Calculated properties

Crystal  Symmetry  Case  observed  Functional  Remark  Result
orthorhombic PdAu3  Imm2  -  -  PBEsol  -  volume 16 Å3/atom
MnAlSi  I4mm  -  -  r²SCAN  -  volume 12 Å3/atom
tetragonal Cs2CaH4  I4/mmm  -  -  r²SCAN  -  volume 23 Å3/atom
rhombohedral Sr2ZrPbO6  R3  -  -  PBEsol  -  CBM effective mass 0.50 mₑ
hexagonal Y3NiIn2Al3  P-62m  -  -  r²SCAN  -  calculated density 5.489 g cm⁻³; average nearest-neighbour interatomic distance 2.765 angstrom; lattice constant a 7.149 angstrom; cell parameter along the c axis 4.347 angstrom; mean distance between the indium site and the 9 closest atoms 3.020 angstrom
monoclinic Na2SnO3  C2/c  -  -  LDA  -  volume 14 Å3/atom
tetragonal ordered HgSe0.2Te0.8  I-4m2  -  -  PET-OMat-S (machine-learned potential)  without LO-TO splitting  maximum zone-center phonon frequency (no LO-TO splitting) 137 cm^-1
tetragonal ordered K0.5Na0.5SnBi  P4mm  -  -  PET-MAD-S 1.6 (machine-learned potential)  -  formation enthalpy -0.2 eV/atom
monoclinic Ca2ZnRu2  C2/m  -  -  LDA  -  density of electronic states g(E) within roughly 0.4 eV on either side of the Fermi level 0.522 states/eV per atom
rhombohedral Pd3Sn  R-3m  -  Pd3Sn (Pm-3m): volume = 15.61 Å³/atom (diffraction)  optPBE-vdW  -  volume 17 Å3/atom
Fe5Pt  Cmmm  -  -  HSE06  -  net spin moment 2.6 μB per atom
orthorhombic Al2PAsO8  Cmmm  sheared by +2.4% between the [001] and [100] axes  -  DD-r2SCANH  -  calculated energy band gap 5.7 eV
tetragonal In2GeO  I-42d  -  -  SCAN  -  density of electronic states g(E) within roughly 0.2 eV on either side of the Fermi level 0.098 states/eV per atom
triclinic ordered In0.5Ga2.5N2As  P1  -  -  PBEsol  -  volume 15 Å3/atom
stannite Cu2CdGeS4  -  -  Cu2CdGeS4 (Pmn21): volume = 19.85 Å³/atom (diffraction)  r²SCAN  -  volume 20 Å3/atom
monoclinic ordered MgSiP0.5Sb0.5As  C2  (001) in-plane biaxial strain of +1.5%  -  r²SCAN  -  distance from phosphorus to the furthest atom in its first coordination sphere 2.554 angstrom; (001) out-of-plane strain -1.115 %
trigonal SbAl3P4  P3m1  -  -  rSCAN  doubtful: it includes the strain energy of another functional's geometry  formation enthalpy -0.4 eV/atom
theta-Al2O3  C2/m  at 6 GPa  Al2O3 (corundum, R-3c) at ambient pressure: highest zone-centre phonon = 751 cm⁻¹ (ceramic, Raman backscattering)  r²SCAN  without LO-TO splitting  maximum zone-center phonon frequency (no LO-TO splitting) 873 cm^-1
hexagonal PtZn2Al  P63/mmc  -  -  HSE06  -  lowest zone-centre optic mode frequency (negative when imaginary) 58.11 cm^-1
monoclinic Mg2BeTe3  Cc  -  -  HSE06  -  lowest zone-centre optic mode frequency (negative when imaginary) 49.77 cm^-1
trigonal GeSi5C5Sn  P3m1  (0001) in-plane biaxial strain of +1.6%  -  PBEsol  doubtful  energy relative to the unstrained structure 6.759 meV/atom
tetragonal Cs2MgPbSe4  I-42m  -  -  PBEsol  -  lowest zone-centre optic mode frequency (negative when imaginary) 47.36 cm^-1
GaAlB2N4  R3m  +0.5% biaxial strain in the (0001) plane  -  DSH  -  calculated smallest valence-to-conduction band gap at the same k-point 5.734 eV
trigonal ordered Ti0.25Zr0.75S0.25Se1.75  P3m1  (0001) in-plane biaxial strain of -0.5%  -  HSE06+D3  -  volume 24 Å3/atom